KCl (Immm), Se substituting for Cl, under -1% of biaxial strain in the (110) plane, 1 in 16
functional: r2SCAN+D3(BJ)-ATM
net spin moment of the cell: 1 μB
largest spin moment on one atom: 0.706 μB

Ti2Si3C5 (P3m1), neutral point defect Li_i, 30-atom cell, μi = μi(pure element)
functional: MACE-MPA-0 (machine-learned potential)
remark: doubtful: the cells may differ in a second way, such as a distortion that only some of them made, so their differences needn't come from the stated change
defect formation energy: -0.37 eV

PbGePBr (Pmn21), free-standing 2D crystal, N = 2 layers
functional: rev-vdW-DF2
mean distance to the nearest neighbour: 2.648 Å
height between the outermost atoms: 20.80 Å
mean spacing of the layers: 11.54 Å

Re2N (P63/mmc)
functional: PBEsol
density of states within about 0.4 eV of the Fermi level: 0.388 states/eV per atom

PdPt5Ge3 (Amm2)
functional: PET-OMAD-S (machine-learned potential)
bulk modulus: 195 GPa

Ag
functional: EAM (force field)
shear modulus (Hill average): 29.86 GPa
Young's modulus (Hill average): 81.77 GPa
elastic constant C11: 124.8 GPa
elastic constant C12: 93.82 GPa
elastic constant C44: 46.27 GPa
lab value: shear modulus 30.3 GPa (293 K, isotropic aggregate), Young's modulus 83 GPa (fcc), C11 124 GPa (fcc, 298 K), C12 94 GPa (single crystal, 300 K), C44 46 GPa (single crystal, 300 K)

LiMg (Amm2), (10-10) biaxial strain, ε∥ = -1.5%
functional: PBE
lattice constant a: 4.990 Å
lattice constant b: 3.067 Å
lattice constant c: 5.442 Å

W3MoRu2 (Amm2)
functional: PBEsol
remark: doubtful: the average over energy may be far from the value at the Fermi level itself, and can even change the other way
density of states within about 0.4 eV of the Fermi level: 0.826 states/eV per atom

MoSSe, free-standing 2D crystal
functional: HSE06
computed widest gap near the Fermi level: 2.193 eV
computed gap between filled and empty levels: 2.193 eV

Ge2BiSbTe5 (Cm)
functional: PET-OMat-S (machine-learned potential)
volume: 33.3 Å³ per atom

ScAlAs2 (R-3m), point defect S_As, doped with 7.14% sulfur
functional: optB86b-vdW
density of states within about 0.4 eV of the Fermi level: 0.250 states/eV per atom

Mo3Ni2 (C2/m)
functional: PBE
energy of formation: -0.02 eV per atom

SnSi2 (Imma), (100) facet, 4.0 Å film with H-terminated surfaces
functional: PBEsol
distance between the film's outermost nuclei other than H: 2.224 Å
shortest distance between two atoms other than H: 2.336 Å

Nb2AsP (Imm2), point defect Si_As, 1 out of 9
functional: optB88-vdW
remark: doubtful: it includes the strain energy of another functional's geometry
substitution energy: 0.81 eV

HfZrN (Pmn21), point defect Ta_Zr, 1 out of 8
functional: r²SCAN
substitution energy: 0.65 eV

WN2 (P-6m2), (11-20) facet, 7.2 Å slab
functional: HSEsol
remark: doubtful: the step to a band edge, which was taken from another method's bands, may not hold here
computed band gap: 0.00 eV

TiTaCN (R3m), point defect B_C, 1 out of 7
functional: r²SCAN
lattice constant a: 3.088 Å
lattice constant c: 15.21 Å
mean distance from the doped site to its 6 nearest neighbours: 2.178 Å
change in volume per atom: 0.635 %

La2YScO6 (R3)
functional: AM05
energy of mixing from Y3ScO6 and La3ScO6 in the R3 structure: -49.93 meV/atom

La5Sb3 (P63/mcm), neutral point defect Va_La (5-fold site), 32-atom supercell
functional: LAK
remark: doubtful
density of states within about 0.4 eV of the Fermi level: 0.910 states/eV per atom

SnSiS2Te2 (Pm), free-standing 2D crystal, 1 monolayer
functional: LDA
remark: doubtful
work function: 5.38 eV

CaMgSi (Pnma), (010) surface, 6.6 Å film
functional: PBEsol
surface energy: 1.12 J/m²

AlTaO4 (C2/m)
functional: PET-OMAD-S+D3(BJ) (machine-learned potential)
volume: 11.7 Å³ per atom
lab value: volume 11.73 Å³/atom (diffraction)

WMo3Se2Te6, neutral Mo vacancy (next to 2 Mo, 1 Se and 5 Te) in a sheet, 24-atom cell, from the pure elements
functional: vdW-DF-C09
remark: doubtful: it includes the strain energy of another functional's geometry
defect formation energy: 2.39 eV

Ge3Si5 (R3m)
functional: PBEsol
lattice constant a: 3.900 Å
lattice constant c: 38.17 Å

Al5PAs3Sb (R3m), neutral Al vacancy (next to 4 As), 40-atom cell, from the pure elements
functional: LDA
remark: doubtful
defect formation energy: 3.39 eV

BaHCl, (100) film, about 9 Å thick, with Sr for the outermost Ba
functional: PBE0@PBE
computed smallest direct gap: 5.979 eV

HfZrO4 (I41/a)
functional: SevenNet-0 (machine-learned potential)
volume: 11.5 Å³ per atom

YVS6 (Pm), free-standing 2D crystal, N = 2 layers
functional: rev-vdW-DF2
density of states within about 0.2 eV of the Fermi level: 0.306 states/eV per atom

In4TeSe2S (Cm), free-standing 2D crystal, N = 2 layers
functional: HSE06@PBE
remark: doubtful
electron affinity: 4.07 eV

Rh
functional: PBEsol
volume: 13.6 Å³ per atom
lab value: volume 13.75 Å³/atom (diffraction)

Cu2Sb-type MnAlGe, neutral point defect Al_Mn, 24-atom supercell
functional: PBEsol
density of states within about 0.4 eV of the Fermi level: 0.530 states/eV per atom
spin polarisation near the Fermi level: -33.59 %
net spin moment of the cell: 11.35 μB
largest spin moment on one atom: 1.974 μB

RbBaI3 (Pnma)
functional: PBEsol
mean electron mass: 0.99 electron masses